Calculated properties

Hg2ZnTe3 (C2) | r²SCAN | calculated widest gap near the Fermi level 0.816 eV | calculated gap between filled and empty levels 0.816 eV
ordered Hf0.75Zr0.25O2 (Pmm2), V_{O}^0 center (site 3 of 6), 24 atoms per supercell | r²SCAN | calculated widest gap near the Fermi level 2.673 eV | calculated gap between filled and empty levels 1.518 eV
NaGaGe2O6 clinopyroxene | GGA-PBEsol | hole mass (harmonic mean over directions) 3.711 m_e
Al3As2Sb (Imm2), (100) facet, t_film = 4.1 Å | HSE | ionization energy 5.92 eV
TiGeO4 (Cmmm), (010) facet, t_film = 12.9 Å | GGA-PBEsol | calculated smallest direct gap 1.367 eV
FeSi-type RuSi (P2_13), Ga_{Si} center, 1-in-16 replacement | revTPSS (remark: doubtful: it includes the strain energy of another functional's geometry) | substitution energy 0.81 eV
Li2CdSiGe2 (R3m) | PET-OMat-S (machine-learned potential) | volume 19.4 Å³/atom
SrAl4 (I4/mmm), Y_{Sr} center, 1-in-5 replacement | optB88-vdW (remark: doubtful: it includes the strain energy of another functional's geometry) | substitution energy 0.41 eV
LiBiCl4 (C2/m) | LDA | energy of formation -1.47 eV/atom
BiSbSeTe2 (R3m), two-dimensional structure, number of layers: 2 | PBE+D3(BJ) | cleavage energy 0.45 J/m2
2H-WSSe, two-dimensional structure, layer number N = 1 | PBE+D3(BJ) | calculated smallest direct gap 1.813 eV; vs measured: WSSe (alloy, P63/mmc): optical gap = 1.77 eV (1 layer, micro-photoluminescence peak)
trigonal Te, (0001) facet, t_film = 8.0 Å | HSE | work function 5.14 eV; vs measured: Te (P3121): work function = 4.73 eV (thermal work function)
LaZn3Si2 (P6/mmm) | GGA-PBEsol | density of states within about 0.4 eV of the Fermi level 0.440 states/eV per atom
InGa4AsP4 (I-4) | GGA-PBEsol | energy of formation -0.34 eV/atom
NiBr2, Te_{Br} center in a sheet, 1-in-24 replacement | HSE (remark: doubtful) | ionization energy 6.48 eV
Al5P2As3 (Imm2), (100) surface, 4.0 Å film | HSE06@PBE | calculated smallest direct gap 2.803 eV